## Bi2InO6 (P42/mnm)
DFT-r2SCAN results
density: 8.28 g/cc
energy relative to competing phases: 41 meV per atom
cohesive energy (E_coh): 3.88 eV/atom
D(EF): 0.18 per eV per atom

## RaSn (Cmcm)
DFT-r2SCAN results
formation energy: -0.71 eV/atom

## YOsBeB (Pna21)
DFT-r2SCAN results
magnetic moment per atom: 0.00 Bohr magnetons per atom

## Mg2ScS3 (P63/mmc), (10-18) surface
r2SCAN+rVV10 results
workfunction: 2.84 eV

## LiNbWO6 (R3)
r2SCANh results
calculated VBM–CBM gap: 5.03 eV

## LiLaPt2O6 (Pmn21), wavelength: 193
HSE06 with independent particles, at long wavelengths results
HSE06 independent-particle refractive index in the long-wavelength limit: 2.64
Δn(ω→0) (IPA on HSE06 bands): 0.058

## Pb3AuSbS5 (Cm)
rev-vdW-DF2 results
mean atomic volume: 25.7 Å^3/atom

## brannerite-type MgV2O6 (C2/m)
r2SCAN+U results
remark: without LO-TO splitting
top zone-centre optical mode: 958 1/cm
observed: highest zone-centre phonon 925 cm⁻¹ (powder, Raman)

## Mg2Hf2OHF13 (P1)
DFT-HSE06 results
calculated VBM–CBM gap: 7.18 eV

## CuBS2 (Cc)
DFT-HSE06 results
calculated VBM–CBM gap: 1.26 eV
observed: CuBS2 (I-42d): band gap 3.61 eV (powder, UV-Vis diffuse reflectance)

## GeAs3 (R-3m)
DFT-r2SCAN results
density: 5.04 g/cc
energy relative to competing phases: 44 meV per atom
D(EF): 0.11 per eV per atom

## Mg2TiAlB8 (P6/mmm)
DFT-r2SCAN results
shear modulus μ: 149 GPa
elastic modulus (E): 352 GPa

## TlCuHfTe3 (P21/m), temperature: 600, bands: hse06, carriers: electrons, doping: 19
strained cells' levels (r2SCAN, without spin-orbit coupling) results
deformation potential Ξ of the conduction band: 0.8 eV

## Ta2NbN4 (I4/mmm)
r2SCAN+rVV10 results
mean atomic volume: 11.1 Å^3/atom

## Ga2GeAs2 (Imm2), wavelength: 850, thickness: 800, diameter: 10, bias: 2.8, gap: HSE06, bands: hse06
HSE06, with r2SCAN's spin-orbit correction results
calculated energy gap of the photodiode's absorbing layer: 1.13 eV

## Ta3SiN4 (Pm-3m)
DFT-r2SCAN results
K0: 295 GPa